Simulation summary

DFT (PBEsol) run on lanthanum bismuth scandium oxide (LaBiSc2O6) [P4/mmm] finished: formation energy = -2.80 eV/atom
BLYP run on NiAs-type CrTe [P63/mmc], -2.4% biaxial strain in the (11-20) plane finished: density of electronic states g(E) within roughly 0.2 eV on either side of the Fermi level = 0.705 states/eV per atom, spin polarization near EF = 29.96 %, largest on-site spin moment = 3.064 μB; vs observed: unstrained CrTe (NiAs type, P63/mmc): ordered moment = 2.45 μB (for Cr)
SevenNet-l3i5 (machine-learned potential) run on strontium titanium niobium selenide (Sr2TiNbSe6) [P4/mmm] finished: formation energy = -1.20 eV/atom
HSE06@PBE run on octalithium stannate [R-3] finished: calculated bandgap = 5.81 eV
DFT (LDA) run on MoWS2Se2 [P-6m2] finished: effective mass of electrons = 0.49 m_0
PET-OMAD-S (machine-learned potential) run on indium lead phosphide (In2PbP2) [Cmcm] finished: formation energy = 0.02 eV/atom
MACE-MPA-0 (machine-learned potential) run on tantalum chromium nitride (TaCrN2) [P-6m2] finished: modulus of rigidity (Hill average) = 107.3 GPa, VRH Young's modulus = 273.2 GPa, single-crystal elastic constant C11 = 396.7 GPa, single-crystal elastic constant C12 = 112.8 GPa, single-crystal elastic constant C13 = 61.18 GPa, single-crystal elastic constant C33 = 549.7 GPa
DFT (r2SCAN) run on TiSiC2 [P63mc] finished: calculated bandgap = 1.28 eV
DFT (PBE) run on barium aluminum zirconium selenide (BaAl2ZrSe6) [I-42m] finished: volumetric mass density = 5.256 g/cc, ⟨dNN⟩ = 2.655 Å, lattice parameter a = 6.792 Å, c lattice constant = 10.36 Å, Se-site bond distance averaged over the first neighbor shell = 2.605 Å
DFT (PBEsol) run on Sn2Mo2N5F5 [Pm], [001]–[010] shear strain: +2.25% (remark: doubtful: the cells may differ in a second way, such as a distortion that only some of them made, so their differences needn't come from the stated change) finished: ⟨dNN⟩ = 1.917 Å, minimum first-shell distance around Sn = 1.946 Å, maximum first-shell bond length around tin = 2.395 Å
PET-OMat-S+D3(BJ) (machine-learned potential) run on hafnium zirconium chloride (HfZrCl8) [P2] finished: lowest zone-center optical phonon frequency (negative if imaginary) = 41.14 1/cm
DFT (PBEsol) run on Co [Fm-3m], -1.2% biaxial strain in the (001) plane finished: density of electronic states g(E) within roughly 0.2 eV on either side of the Fermi level = 1.135 states/eV per atom, average Fermi velocity = 3.731 10⁵ m/s, spin polarization near EF = -73.92 %, largest on-site spin moment = 1.612 μB, strain energy per atom = 2.682 meV/atom, ⟨σ∥⟩ (tension positive) = -3.475 GPa; vs observed: Co (cubic close-packed (fcc), nanocrystalline, Fm-3m): ordered moment = 1.8 μB (film, 21.6 nm, for Co, 300 K, SQUID magnetometry)
HSE06@PBE run on rhombohedral KNbO3 [R3m] finished: calculated bandgap = 4.02 eV
DFT (PBEsol) run on lanthanum iron aluminum oxide (La2FeAlO6) [P4/mmm], at p = 4 GPa finished: density of electronic states g(E) within roughly 0.2 eV on either side of the Fermi level = 0.251 states/eV per atom, spin polarization near EF = -57.80 %
DFT (PBEsol) run on tricopper germanide [P-6m2] finished: lattice parameter a = 2.687 Å, c lattice constant = 8.166 Å, volumetric mass density = 8.560 g/cc, ⟨dNN⟩ = 2.540 Å
PBE+D3 run on magnesium zinc bismuth iodide (MgZnBiI) [P3m1] finished: mean atomic volume = 35.8 Å3/atom
PBE+U run on cobalt indium aluminum oxide (Co3InAlO6) [Cm] finished: largest on-site spin moment = 2.670 μB
PET-MAD-S 1.6+D3(BJ) (machine-learned potential) run on WSSe [P-3m1], uniaxial strain ε = +1.2% along [1-100] finished: lowest zone-center optical phonon frequency (negative if imaginary) = 17.01 1/cm
DFT (PBEsol) run on RbMg2AsSe [I-4m2] (remark: doubtful) finished: mean atomic volume = 31.8 Å3/atom
PBEsol+U run on zirconium hafnium oxide (ZrHfO4) [I-4m2], cell parameters taken from ZrTiO4 finished: calculated bandgap = 4.01 eV
DFT (PBE) run on TaAsI [P-6m2] finished: density of electronic states g(E) within roughly 0.4 eV on either side of the Fermi level = 0.697 states/eV per atom
DFT (r2SCAN) run on Sn2BiSb3Te8 [Cm] finished: calculated bandgap = 0.30 eV
HSE06@PBE run on FeSi-type osmium monosilicide [P2_13] finished: calculated bandgap = 0.98 eV; vs observed: band gap = 0.34 eV (cubic)
DFT (PBEsol) run on intermetallic Co2PtNi5 [P4/mmm] finished: formation energy = -0.01 eV/atom